Relaxed structures from a DFT study of interstitial Cr in InSe (R3m)

They can include metastable forms and reference structures, such as a clean host or a free molecule. Learned potentials proposed many of the starting structures, and made any amorphous part.

A periodic cell (CrIn24Se24, net moment 4 μB), relaxed in HSE06:
49
Lattice="-8.0384 2.3205 -8.4174 -2.0096 -8.1217 -8.4174 -10.048 1.1602 8.4174" pbc="T T T"
In -9.971 -5.715 -16.547
In -10.018 -5.732 -13.787
Se -9.922 -3.356 -12.754
Se -10.013 -5.914 -9.716
Se -6.052 -5.868 -9.669
Se -8.01 -2.38 -9.676
Se -11.989 -2.327 -9.715
In -12.017 -4.689 -8.556
In -15.997 -4.67 -8.522
In -8.058 -4.712 -8.416
In -4.069 -4.688 -8.424
In -14.029 -1.249 -8.418
In -9.997 -1.228 -8.401
In -11.986 -4.627 -5.791
In -16.176 -4.542 -5.74
In -5.997 -1.155 -5.656
In -7.983 -4.654 -5.624
In -3.932 -4.676 -5.631
In -14.043 -1.224 -5.623
In -9.999 -1.185 -5.619
In -12.05 2.273 -5.573
Se -14.035 -5.833 -4.622
Se -10.059 -5.843 -4.452
Se -5.97 -5.824 -4.38
Se -12.001 -2.388 -4.409
Se -7.976 -2.333 -4.378
Se -3.987 -2.326 -4.428
Se -14.096 1.113 -4.382
Se -15.959 -2.418 -4.289
Se -10.042 1.101 -4.301
Se -5.941 1.133 -4.344
Se -7.85 -4.741 -1.435
Se -12.163 -4.761 -1.33
Se -10.006 -1.437 -1.278
Se -14.085 -1.215 -1.286
Se -12.014 2.174 -1.29
Se -5.988 -1.235 -1.229
Se -16.145 2.367 -1.209
Se -1.941 -1.135 -1.086
In -11.966 -0.199 -0.096
In -8.092 -0.157 -0.05
In -9.94 -3.896 0.044
In -16.07 -0.02 -0.019
In -4.049 -0.025 0.068
In -12.022 -0.103 2.668
In -8.095 -0.125 2.735
In -9.801 -3.258 2.825
Se -10.092 -0.816 4.305
Cr -10.357 1.359 5.565

A periodic cell (CrIn24Se24, charge +1, net moment 5 μB), relaxed in HSE06 with forces of up to 0.11 eV/Å left:
49
Lattice="-8.0384 2.3205 -8.4174 -2.0096 -8.1217 -8.4174 -10.048 1.1602 8.4174" pbc="T T T"
In -10.044 -5.788 -14.078
Se -10.073 -3.459 -12.835
Se -6.042 -5.83 -9.751
Se -8.081 -2.306 -9.759
Se -10.089 -5.81 -9.745
Se -12.131 -2.279 -9.6
In -8.061 -4.642 -8.545
In -16.073 -4.665 -8.43
In -12.076 -4.674 -8.433
In -10.027 -1.13 -8.437
In -14.07 -1.148 -8.143
In -8.064 -4.657 -5.778
In -3.978 -4.654 -5.792
In -6.023 -1.114 -5.777
In -12.049 2.287 -5.655
In -16.079 -4.646 -5.644
In -12.052 -4.642 -5.646
In -10.072 -1.139 -5.637
In -14.068 -1.149 -5.393
Se -6.012 -5.736 -4.488
Se -7.971 -2.348 -4.472
Se -4.067 -2.35 -4.482
Se -14.062 -5.794 -4.385
Se -10.012 -5.778 -4.416
Se -6.035 1.137 -4.415
Se -10.029 1.169 -4.379
Se -16.132 -2.352 -4.333
Se -12.001 -2.353 -4.322
Se -14.065 1.241 -4.325
Cr -6.021 -3.526 -2.855
Se -12.017 -4.657 -1.325
Se -10.052 -1.156 -1.293
Se -14.065 -1.143 -1.337
Se -2.007 -1.149 -1.288
Se -12.068 2.322 -1.291
Se -16.073 2.365 -1.316
Se -7.963 -4.593 -1.182
Se -6.037 -1.24 -1.191
In -14.059 -3.49 -0.143
In -16.097 0.017 -0.13
In -12.052 -6.952 -0.027
In -10.074 -3.454 -0.017
In -12.071 -0.004 -0.04
In -8.071 0.015 -0.023
In -4.002 0.007 -0.024
In -10.051 -3.472 2.77
In -12.028 0.03 2.752
In -8.038 0.016 2.764
Se -10.046 -1.147 4.019

A periodic cell (CrIn24Se24, net moment 4 μB), relaxed in DD-RSH-CAM with forces of up to 0.12 eV/Å left:
49
Lattice="-8.0384 2.3205 -8.4174 -2.0096 -8.1217 -8.4174 -10.048 1.1602 8.4174" pbc="T T T"
In -9.993 -5.735 -16.552
In -10.012 -5.768 -13.791
Se -9.929 -3.391 -12.752
Se -10.028 -5.895 -9.72
Se -6.053 -5.855 -9.685
Se -8.01 -2.373 -9.685
Se -12 -2.324 -9.72
In -12.04 -4.681 -8.55
In -16.029 -4.623 -8.505
In -8.06 -4.704 -8.431
In -4.07 -4.679 -8.43
In -14.037 -1.224 -8.435
In -10.005 -1.229 -8.411
In -12.017 -4.635 -5.77
In -16.151 -4.566 -5.715
In -7.963 -4.653 -5.624
In -3.939 -4.689 -5.621
In -14.053 -1.222 -5.625
In -10.01 -1.192 -5.611
In -5.989 -1.175 -5.646
In -12.04 2.269 -5.579
Se -14.043 -5.849 -4.574
Se -10.047 -5.839 -4.466
Se -5.972 -5.834 -4.365
Se -12.013 -2.392 -4.398
Se -7.981 -2.341 -4.372
Se -3.975 -2.34 -4.414
Se -14.084 1.112 -4.38
Se -15.979 -2.409 -4.298
Se -10.053 1.089 -4.292
Se -5.936 1.113 -4.336
Se -7.87 -4.707 -1.442
Se -12.153 -4.747 -1.303
Se -10.02 -1.405 -1.274
Se -14.073 -1.211 -1.297
Se -5.988 -1.215 -1.255
Se -12.045 2.212 -1.296
Se -16.145 2.361 -1.205
Se -1.941 -1.142 -1.111
In -11.983 -0.149 -0.091
In -8.081 -0.134 -0.062
In -9.949 -3.833 0.028
In -16.061 -0.03 -0.027
In -4.043 -0.016 0.045
In -12.006 -0.108 2.692
In -8.069 -0.12 2.731
In -9.841 -3.315 2.818
Se -10.054 -0.89 4.272
Cr -10.218 1.322 5.585

A periodic cell (CrIn24Se24, charge +1, net moment 5 μB), relaxed in DD-RSH-CAM:
49
Lattice="-8.0384 2.3205 -8.4174 -2.0096 -8.1217 -8.4174 -10.048 1.1602 8.4174" pbc="T T T"
In -10.044 -5.789 -14.068
Se -10.076 -3.461 -12.823
Se -10.091 -5.811 -9.756
Se -6.042 -5.833 -9.762
Se -8.082 -2.305 -9.769
Se -12.123 -2.284 -9.59
In -8.062 -4.644 -8.557
In -16.075 -4.669 -8.434
In -12.075 -4.678 -8.436
In -10.025 -1.126 -8.444
In -14.07 -1.149 -8.144
In -8.069 -4.657 -5.774
In -3.974 -4.654 -5.788
In -6.024 -1.112 -5.772
In -12.049 2.277 -5.651
In -16.079 -4.648 -5.631
In -12.05 -4.643 -5.633
In -10.076 -1.133 -5.633
In -14.071 -1.151 -5.378
Se -6.013 -5.751 -4.503
Se -7.983 -2.341 -4.48
Se -4.052 -2.34 -4.492
Se -14.061 -5.797 -4.374
Se -10.01 -5.777 -4.401
Se -6.036 1.135 -4.403
Se -10.031 1.171 -4.368
Se -16.137 -2.354 -4.32
Se -11.999 -2.35 -4.313
Se -14.064 1.241 -4.312
Cr -6.019 -3.527 -2.863
Se -12.017 -4.657 -1.336
Se -10.049 -1.157 -1.303
Se -14.063 -1.143 -1.347
Se -2.006 -1.15 -1.302
Se -12.067 2.327 -1.303
Se -16.073 2.367 -1.327
Se -7.971 -4.596 -1.173
Se -6.039 -1.232 -1.184
In -14.058 -3.491 -0.154
In -16.097 0.018 -0.141
In -12.068 -0.001 -0.056
In -12.052 -6.953 -0.037
In -10.079 -3.453 -0.02
In -8.076 0.019 -0.026
In -3.997 0.006 -0.034
In -10.055 -3.471 2.783
In -12.019 0.034 2.753
In -8.037 0.018 2.778
Se -10.046 -1.145 4.032
